Computed values

1. beta-silver aluminate: hybrid DFT (HSE06) calculated largest gap near EF 2.398 eV, calculated gap between the highest occupied and lowest unoccupied levels 2.398 eV; vs experiment: band gap = 2.83 eV
2. CaAuBiSe3 (P21/m), (010) surface, 8.1 Å film: HSEsol calculated band-gap energy 1.8 eV